With LDA, we obtain for the (110) facet of B2 AgSc (Pm-3m) (12.2 Å film) a WF of 3.86 eV. With SevenNet-0 (machine-learned potential), we obtain for SrCaPd2In (Cc) a ΔHf of -0.69 eV per atom. With MACE-MPA-0+D3(BJ) (machine-learned potential), we obtain for the (001) facet of Sb₂O₃ (antimony trioxide) (Pccn) (8.1 Å film) an E_surf of 0.86 J/m2. With MS2, we obtain for the (10-10) facet of HfSi (hafnium monosilicide) (P6₃/mmc) (15.9 Å film) a density of states within about 0.2 eV of the Fermi energy of 0.237 states/eV per atom. Calculations on an aluminum-for-silicon substitution (site 1 of 3) in TiSi₃C₄ (P3m1) (1 in 12) with LDA (remark: doubtful: it includes the strain energy of another functional's geometry) yield an energy of substitution of 1.73 eV. With RPBE, we obtain for MgZnO2 (P4/mmm) a calculated widest band gap in the vicinity of the Fermi level of 1.535 eV and a calculated highest occupied to lowest unoccupied eigenvalue gap of 1.535 eV. Experiment gives MgZnO2 (alloy, P63mc) a band gap of 4.5 eV (film). With r2SCAN+D3(BJ), we obtain for W2SSe3 (Pmc21) a volume of 19.9 Å^3/atom. Calculations on a neutral bismuth antisite on the antimony site in a sheet of BiSbTe₃ (20-atom cell, from the pure elements) with MACE-MPA-0 (machine-learned potential) yield a formation enthalpy of -0.29 eV. Calculations on the (11-20) surface of YSc2AlN4 (R3m) (6.3 Å film) with PET-MAD-S 1.6 (machine-learned potential) yield an E_surf of 2.21 J/m2. Calculations on a zirconium-for-scandium substitution in Al₂GaScN₄ (Pm) (under +3% of biaxial strain in the (010) plane ({11-20} on the underlying hexagonal axes), 1 in 4) with r2SCAN yield a net spin magnetization integrated over the cell of 1 μB and a maximum atom-resolved spin moment of 0.176 μB. Calculations on ZnTe (P6422) with HSE06 yield a calculated minimum vertical band gap of 1.342 eV. Experimentally, ZnTe (cubic, F-43m) has a band gap of 2.26 eV (300 K). With PBE, we obtain for the (010) facet of FeHfSi (Pnma) (7.9 Å film) (remark: doubtful: it includes the strain energy of another functional's geometry) an E_surf of 2.71 J/m2.